RPBE predicts that a neutral gallium monovacancy (4-fold site) in GaAlNAs (space group P3m1) (32-atom host supercell, chemical potentials taken from the elemental phases) (remark: doubtful: it includes the strain energy of another functional's geometry) has an energy of formation of -1.0 eV.
In the lab, Te (P3121) shows an ionisation energy of 4.9 eV (sum of gap and electron affinity). HSE predicts that the (0001) surface of trigonal Te (space group P3121) (11.9 Å film) has an ionization potential of 5.3 eV.
r²SCAN0 predicts that the (010) face of Sc$_4$AlGaN$_6$ (space group C2/m) (9.2 Å thin film) has a theoretical band-gap energy of 2.9 eV.
HSE06@PBE predicts that neutral interstitial niobium in SbNbO$_4$ (space group Pna2$_1$) (48 atoms/cell) has a theoretical occupied-unoccupied gap of 1.091 eV, a net spin magnetic moment per cell of 1 μB and a largest atomic spin magnetic moment of 0.439 μB.
PET-OMat-S (machine-learned potential) predicts that RhCo (space group P-6m2) has an E$_{form}$ of 0.0 eV per atom.
GGA-PBEsol gives a gallium substitutional on germanium (site 2 of 4) in ordered Ge$_{0.25}$Si$_{0.75}$ (space group R3m) (site fraction 1/12) a unit-cell edge length a of 3.890 angstrom, a c-axis length of 76.13 angstrom, an average distance from the impurity site to the 4 nearest atoms of 2.400 angstrom and a change in average atomic volume of 0.104 %.
r²SCAN predicts that the (110) surface of Na3Bi (space group Fm-3m) (16.1 Å film) has an E$_{surf}$ of 0.4 J/m^2.
GGA-PBE predicts that a (11-20) film of GaAlPSb (about 8 Å thick (on the ordered crystal's own axes), with Bi for the outermost Sb) has an ionization potential of 4.8 eV.
MACE-MPA-0 (machine-learned potential) gives ReW$_2$MoO$_{12}$ (space group P4mm) a highest Gamma-point phonon wavenumber of the calculated cell of 977.0 1/cm.
revPBE predicts that the (110) face of MnCoPdNi (space group Pmm2) (6.4 Å thin film) (remark: doubtful: it includes the strain energy of another functional's geometry) has an E$_{surf}$ of 1.7 J/m^2.
PET-OMat-S (machine-learned potential) gives a sheet of MoSeTe (space group P63mc) (1 layer) (remark: doubtful: it includes the strain energy of another functional's geometry) an E$_{form}$ of -0.5 eV per atom.
MACE-MPA-0 (machine-learned potential) predicts that the (001) face of PdTe$_2$ (space group Pa-3) (6.8 Å thin film) has an E$_{surf}$ of 0.2 J/m^2.
GGA-PBE gives L21 Ni$_2$MnSn an electronic density of states near the Fermi level (within about 0.2 eV) of 0.649 states/eV per atom, a mean carrier speed at the Fermi energy of 4.534 10⁵ m/s, a spin polarization near the Fermi level of -26.90 % and a largest atomic spin magnetic moment of 3.475 μB.
In the lab, InN (P63mc) shows an electron affinity of 5.8 eV (approximate). revPBE+D3(BJ) gives the (10-10) surface of wurtzite InN (space group P63mc) (6.2 Å film) an electron affinity (EA) of 4.2 eV.
SevenNet-l3i5 (machine-learned potential) gives the (110) face of ordered Ta$_{0.5}$Nb$_{0.5}$ (space group Pm-3m) (13.9 Å thin film) an E$_{surf}$ of 1.9 J/m^2.
HSE06@PBE gives the (110) face of ordered Ba$_{0.5}$Sr$_{0.5}$FCl (space group Imma) (6.5 Å thin film) an ionization potential of 7.5 eV.
GGA-PBEsol predicts that a gallium substitutional on silicon in MnSiN$_2$ (space group Pna2$_1$) (site fraction 1/8) (remark: doubtful) has a net spin magnetic moment per cell of 0.103 μB and a largest atomic spin magnetic moment of 3.368 μB.
GGA-PBE gives ordered CsMg$_{0.5}$Cd$_{0.5}$Br$_3$ (space group P-3m1) an E$_{form}$ of -1.7 eV per atom.
In the lab, C (R-3m) shows a volume of 8.74 Å³/atom (diffraction). vdW-DF-C09 predicts that 3R graphite (C) has a volume per atom of 9 Å³ per atom.
LDA gives a neutral indium-on-antimony antisite (site 2 of 7) in In$_6$GaSb$_7$ (space group R3m) (42-atom host supercell, chemical potentials taken from the elemental phases) (remark: doubtful: it includes the strain energy of another functional's geometry) an energy of formation of 1.3 eV.
As measured, In0.75Al0.25P (alloy, P63mc) has a band gap of 2.05 eV (nanostructure, 300 K, cathodoluminescence). GGA-PBEsol gives the (11-20) face of ordered In$_{0.75}$Al$_{0.25}$P (space group P3m1) (4.1 Å thin film) a theoretical band-gap energy of 2.0 eV.
MACE-MPA-0 (machine-learned potential) gives a phosphorus substitutional on oxygen (next to 2 Cd and 4 Mg) in ordered Mg$_{0.5}$Cd$_{0.25}$Zn$_{0.25}$O (space group P4/mmm) (site fraction 1/16) a substitution energy E$_{sub}$ of 6.2 eV.
GGA-PBEsol predicts that a (001)-oriented film of Mg$_2$Ag (~10 Å thick, outermost Mg replaced by Zn) has a work function φ of 3.9 eV.
GGA-PBEsol gives the (100) face of TiPtSi$_2$ (space group Pmn2$_1$) (4.0 Å thin film) an electronic density of states near the Fermi level (within about 0.2 eV) of 0.600 states/eV per atom.
GGA-PBEsol predicts that an iron substitutional on titanium in ordered Sr$_{0.5}$Ca$_{0.5}$TiO$_3$ (space group Cmcm) (25% Fe substitution) has a net spin magnetic moment per cell of 2 μB and a largest atomic spin magnetic moment of 1.659 μB.
When GeP3 (R-3m) is measured, the volume is 17.81 Å³/atom (diffraction). PET-MAD-S 1.6 (machine-learned potential) gives GeP$_3$ (space group R-3m) a volume per atom of 18 Å³ per atom.
GGA-PBE predicts that the (010) surface of HfZrO4 (space group P21/m) (5.4 Å film) has a theoretical direct band gap of 3.109 eV.
GGA-PBEsol predicts that the (11-20) face of ordered Hg$_{0.5}$Zn$_{0.5}$Te (space group P3m1) (6.7 Å thin film) has an ionization potential of 5.3 eV.
PBE+rVV10L gives the (10-10) surface of ScInGa2O6 (space group P-3m1) (5.7 Å film) (remark: doubtful: it includes the strain energy of another functional's geometry) an E$_{surf}$ of 0.9 J/m^2.
vdW-DF-C09 predicts that PdTa2S2Se4 (space group C2/m) has an electronic density of states near the Fermi level (within about 0.2 eV) of 0.189 states/eV per atom.
GGA-PBE predicts that NbW$_2$ (space group Cmmm) has a theoretical band-gap energy of 0.0 eV.
GGA-PBEsol predicts that the (100) surface of C54 TiSi2 (space group Fddd) (5.9 Å film) has an electronic density of states near the Fermi level (within about 0.2 eV) of 0.710 states/eV per atom.